First-principles data

We ran GGA-PBEsol on FeCo2Ga (Fm-3m) and found that its average volume per atom is 11.2 A^3/atom. In the lab, it shows a volume of 11.80 Å³/atom (diffraction).
When BiSnAg<sub>8</sub>Ba<sub>4</sub>As<sub>6</sub> (I-42m, No. 121) is calculated with GGA-PBEsol, the average volume per atom is 23.6 A^3/atom.
We ran r²SCAN on Cu<sub>4</sub>PtCo<sub>3</sub> (P2/m, No. 10) and found that its average volume per atom is 12.0 A^3/atom.
We ran SG4 on Sn<sub>5</sub>Ba<sub>3</sub> (Cmcm, No. 63) (biaxially strained by +2% in the (001) plane) and found that its strain energy E<sub>s</sub> is 5.619 meV atom⁻¹ and its direction-averaged in-plane stress σ<sub>ip</sub> (positive for tension) is 1.359 GPa.